Simulation summary

Pb substituting for Sn (next to 3 S and 3 Se) in V2Sn2S5Se3 (Pm) (1 in 4) was studied in DFT (r2SCAN) (remark: doubtful: the cells may differ in a second way, such as a distortion that only some of them made, so their differences needn't come from the stated change), where its density of states within about 0.4 eV of the Fermi level equals 0.427 states/eV per atom, its spin polarisation near the Fermi level equals 59.76 %, its net spin moment of the cell equals 3.695 μB and its largest spin moment on one atom equals 1.269 μB.
Within hybrid DFT (HSE06), the (110) surface plane of Ta3W4Mo (P4/mmm) (4.5 Å thick film) is found to have a work function of 4.72 eV.
Within HISS, a zinc-for-palladium substitution (Zn_Pd) in PdAl (P2_13) (site fraction 1/16) is found to have a density of states within about 0.4 eV of the Fermi level of 0.122 states/eV per atom.
BaRuPtO6 (P312) was studied in DFT-PBEsol, where its density of states within about 0.2 eV of the Fermi level equals 0.441 states/eV per atom, its spin polarisation near the Fermi level equals 78.83 %, its shear modulus (Hill average) equals 32.81 GPa, its Young's modulus (Hill average) equals 88.34 GPa, its elastic constant C11 equals 188.3 GPa and its elastic constant C12 equals 115.4 GPa.
The (11-20) surface plane of WAlN2 (P3m1) (4.5 Å thick film) was studied in DFT (r2SCAN), where its electron affinity equals 3.27 eV.
The neutral oxygen vacancy (Vac_O) (site 3 of 4) in Mg2V2O7 (C2/c) (44-atom supercell) was studied in HSEsol (remark: doubtful: the result may have an error that comes from the set-up or the analysis), where its largest spin moment on one atom equals 1.154 μB.
Within HSEsol, the (100) surface plane of Sc3Zn7Ga2 (C2/m) (8.5 Å thick film) is found to have a work function of 3.77 eV.
MnFe2Ge3 (Cmmm) was studied in DFT (r2SCAN), where its density of states within about 0.4 eV of the Fermi level equals 0.527 states/eV per atom, its spin polarisation near the Fermi level equals 13.71 % and its largest spin moment on one atom equals 2.751 μB.
The (110) surface plane of Ti4TaRu3Al2 (P4mm) (6.4 Å thick film) was studied in DFT (r2SCAN), where its density of states within about 0.2 eV of the Fermi level equals 0.637 states/eV per atom.
Within DFT-PBEsol, the neutral gold vacancy (V_Au) (site 1 of 3) in NiAu5Cu6 (Cmmm) (36-atom supercell) is found to have a density of states within about 0.4 eV of the Fermi level of 0.368 states/eV per atom.
The neutral cobalt vacancy (V_Co) in CoSi4 (P3_121) (30-atom simulation cell, Si-rich chemical potentials) was studied in PET-OMAD-S (machine-learned potential), where its formation energy equals 1.95 eV.
A thin (100)-oriented layer of Y2Ni2Sn (thickness t ≈ 7 Å (ordered-cell indices), Pt substitution at the outermost Ni sites) was studied in DFT (r2SCAN), where its work function equals 3.13 eV.
Within PBEsol+D3(BJ), Ga substituting for Hg in HgZn2Te3 (C2) (1 in 4) is found to have a theoretical gap between filled and empty levels of 0.000 eV.
Within r2SCAN+rVV10, a nickel-for-titanium substitution (Ni_Ti) in LN-type ZnTiO3 (site fraction 1/8) is found to have a theoretical gap between filled and empty levels of 1.311 eV.
The (100) surface plane of ZrPd2Cu (Pmmn) (4.6 Å thick film) was studied in HISS+SOC, where its theoretical band gap equals 0.00 eV.
Within DFT-PBEsol, rocksaline MgMoN2 is found to have a lattice constant a of 2.898 Å and a lattice constant c of 10.51 Å. Experiment gives it a = 2.911, c = 10.55 Å (298 K, diffraction).